Within DFT (PBEsol), Co [Fm-3m, #225] is found to have an average volume per atom of 10 Å3/atom. Experimentally, it has a volume of 11.13 Å³/atom (diffraction).